{"formula": "zirconium(IV) sulfide (ZrS2)", "sg": "#29", "case": "(100) surface, 12.8 Å thin film", "xc": "DFT-PBEsol", "calculated band gap E_g [eV]": 1.09, "experiment": "bulk ZrS2 (phase not stated): band gap 1.68 eV (indirect)"}
{"formula": "As1 B6 N3 P2", "sg": "#157", "xc": "HSE03", "remark": "doubtful: the step to a band edge, which was taken from another method's bands, may not hold here", "calculated band gap E_g [eV]": 0.61}
{"formula": "wurtzite mercuric sulfide", "sg": "#186", "xc": "PBE+rVV10L", "calculated band gap E_g [eV]": 0.00, "experiment": "HgS (red HgS, P3121): band gap 2.1 eV"}
{"formula": "delta-GaSe", "sg": "P63mc", "case": "sheet, 4 layers", "xc": "HSE06@PBE", "calculated band gap E_g [eV]": 1.98, "experiment": "GaSe (P63mc): band gap 3.0 eV (film, 2 layers, 77 K, scanning tunnelling spectroscopy)"}
{"formula": "Cs1 K1", "sg": "#123", "xc": "WC", "calculated band gap E_g [eV]": 0.00}
{"formula": "Al4 As3 P1", "sg": "#25", "xc": "HSE06@PBE", "calculated band gap E_g [eV]": 1.97}
{"formula": "Hg1 Se1 Te1 Zn1", "sg": "#160", "case": "(11-20) surface, 8.6 Å thin film", "xc": "DFT-HSE06", "calculated band gap E_g [eV]": 1.73}
{"formula": "niobium mononitride (NbN)", "sg": "#109", "case": "(110) surface, 7.2 Å thin film", "xc": "HSE06@PBE", "calculated band gap E_g [eV]": 0.45, "experiment": "bulk NbN (δ, cubic, Fm-3m): band gap 0 eV (a metal, no gap)"}
{"formula": "Al1 As1 Ba2", "case": "thin (010)-oriented layer, around 8 Å in thickness, indices relative to the ordered structure's axes, outermost Al exchanged for In", "xc": "DFT (LDA)", "calculated band gap E_g [eV]": 0.00}
{"formula": "θ-aluminium oxide", "sg": "#12", "case": "(001) surface, 11.0 Å thin film", "xc": "PBEsol+D3", "calculated band gap E_g [eV]": 2.64, "experiment": "bulk Al2O3 (θ, C2/m): band gap 7.4 eV"}
{"formula": "ZrO2", "sg": "P42/nmc", "xc": "PBE0@PBE", "calculated band gap E_g [eV]": 6.81, "experiment": "band gap 5.8 eV (tetragonal)"}
{"formula": "B19 MoIr", "sg": "#51", "case": "(001) surface, 4.8 Å thin film", "xc": "DFT-r2SCAN", "calculated band gap E_g [eV]": 0.00, "experiment": "bulk MoIr (Pmma): band gap 0 eV (a metal, no gap)"}
{"formula": "Co1 Ge2 Ir1", "sg": "#4", "case": "(001) surface, 14.4 Å thin film", "xc": "DFT-PBE", "calculated band gap E_g [eV]": 0.00}
{"formula": "Ba2 Nb1 O6 Ru1", "sg": "#225", "xc": "DFT-PBE", "calculated band gap E_g [eV]": 0.00}
{"formula": "Ag2 Cd1 Li1", "sg": "#225", "case": "(110) surface, 4.6 Å thin film", "xc": "DFT-PBE", "calculated band gap E_g [eV]": 0.00}
{"formula": "zinc-blende cadmium(II) telluride", "sg": "#216", "xc": "DFT-PBE", "calculated band gap E_g [eV]": 0.61, "experiment": "band gap 1.44 eV (298 K)"}
{"formula": "Be1 Mg1 O2", "sg": "#156", "case": "(11-20) surface, 9.1 Å thin film", "xc": "DFT-PBE", "calculated band gap E_g [eV]": 3.48}
{"formula": "Au2 Cu1 Pt3", "sg": "#12", "case": "(100) surface, 4.3 Å thin film", "xc": "BLYP", "calculated band gap E_g [eV]": 0.00}
{"formula": "Mo2 Nb1 W2", "sg": "#42", "case": "(010) surface, 6.7 Å thin film", "xc": "DFT-PBEsol", "calculated band gap E_g [eV]": 0.00}
{"formula": "Cd3S2Se", "sg": "P3m1", "case": "(11-20) surface, 6.4 Å film", "xc": "DFT-HSE06", "calculated band gap E_g [eV]": 2.59}
{"formula": "Au1 Cu2 Pd1 Sn2", "sg": "#107", "case": "(100) surface, 8.0 Å thin film", "xc": "DFT-PBE", "calculated band gap E_g [eV]": 0.00}
{"formula": "trigonal Te", "sg": "P3121", "case": "(10-11) surface, 8.4 Å film", "xc": "DFT-PBE", "calculated band gap E_g [eV]": 0.00, "experiment": "bulk Te (P3121): band gap 0.32 eV (300 K, direct)"}
{"formula": "SnGeSe2", "sg": "Pmc21", "xc": "HSE06@PBE", "calculated band gap E_g [eV]": 1.08}
{"formula": "Hf1 S1 Se1", "sg": "#11", "case": "nanosheet, 3-layer-thick film", "xc": "PBE+D3(BJ)", "calculated band gap E_g [eV]": 0.62}
{"formula": "O'3-sodium nickelate", "xc": "HSE03", "calculated band gap E_g [eV]": 1.58}
{"formula": "Mo1 S2 Se2 W1", "sg": "#6", "xc": "DFT (LDA)", "calculated band gap E_g [eV]": 0.78, "experiment": "Mo1 S2 Se2 W1 (alloy, P63/mmc): optical gap 1.74 eV (nanostructure, UV-Vis absorbance)"}
{"formula": "beta-trisilicon tetranitride", "xc": "DFT-HSE06", "calculated band gap E_g [eV]": 5.78, "experiment": "Si3N4 (amorphous): band gap 5.0 eV (298 K)"}
{"formula": "rutile germanium oxide", "case": "(001) surface, 4.3 Å thin film", "xc": "DFT-PBE", "calculated band gap E_g [eV]": 0.47, "experiment": "bulk GeO2 (rutile, P42/mnm): band gap 4.68 eV (10 K, optical absorption)"}
{"formula": "Hf2 Mg1 O5", "sg": "#63", "xc": "DFT-PBEsol", "calculated band gap E_g [eV]": 4.77}
{"formula": "P1 S3 Zn1", "sg": "#12", "xc": "HSE06@PBE", "calculated band gap E_g [eV]": 3.17, "experiment": "optical gap 3.4 eV"}
{"formula": "rock-salt YAs", "sg": "Fm-3m", "xc": "DFT-PBEsol", "calculated band gap E_g [eV]": 0.00}
{"formula": "Co1 Ge1 Ni1 Si1", "sg": "#11", "xc": "RPBE", "calculated band gap E_g [eV]": 0.00}